Task: estimate the revPBE result for NbTiCN (space group P3m1).
Answer: N(E) within ~0.2 eV of E<sub>F</sub> 0.458 states/eV per atom and mean Fermi speed 3.191 10⁵ m/s

Task: estimate the DFT (PBE) result for 4H-Ag (initially P63/mmc).
Answer: calculated VBM–CBM gap 0.00 eV
As measured, Ag (phase not stated) has a band gap of 0 eV (a metal, no gap).

Q: What does DFT (r2SCAN) give for antiperovskite Ni<sub>3</sub>InN?
A: The cell volume per atom is 11.3 Å3/atom.

Task: estimate the DFT-LDA result for Al3InSb4 (space group P-43m).
Answer: E<sub>mix</sub> (ref. AlSb and InSb, both F-43m) 4.589 meV/atom

Task: estimate the BLYP result for zinc-blende CdTe.
Answer: energy relative to wurtzite -1.50 meV/atom

Q: What does DFT-LDA give for chalcopyrite CuInTe<sub>2</sub> (under 3 GPa pressure)?
A: The calculated VBM–CBM gap is 0.25 eV.
When CuInTe2 (I-42d) at ambient pressure is measured, the band gap is 0.95 eV.

Q: What does DFT (PBEsol) give for beta-HgS (space group F-43m) (remark: doubtful)?
A: The mean linear expansion coefficient α at 300 K is 2.854 ppm/°C and the thermodynamic Grüneisen parameter γ<sub>th</sub> at 300 K is 0.338.
Experiment gives HgS (F-43m) a linear thermal expansion coefficient of 7.7 10⁻⁶/K (zincblende, 300 K).

Q: What does TASK give for NaMgAs (space group P4/nmm) (+2% biaxial strain in the (001) plane)?
A: The hole conductivity effective mass (directional harmonic mean) is 0.518 m_e.

Q: What does DFT (PBEsol) give for CaCu2Sb2 (space group P-3m1)?
A: The lowest ω<sub>opt</sub>(Γ) (< 0 if imaginary) is 29.76 1/cm.

Q: What does DFT (PBEsol) give for AlNbC<sub>2</sub> (aluminum niobium carbide) (space group P-6m2)?
A: The calculated VBM–CBM gap is 0.00 eV.

Q: What does DFT (PBEsol) give for Be2C (space group Fm-3m)?
A: The a is 4.310 angstrom, the density is 2.492 g/cc, the average distance from each atom to its closest neighbor is 1.866 angstrom, the shortest C–neighbor distance in the first coordination shell is 1.866 angstrom and the maximum distance from C to its first-shell neighbors is 1.866 angstrom.
Experiment gives it a = 4.339 Å (cubic) and a density of 2.4 g/cm³.

Task: estimate the DFT (PBEsol) result for GaAlPSb (space group P3m1) (remark: doubtful: the gap is so narrow that the bands may be inverted).
Answer: electron effective mass 0.19 m_e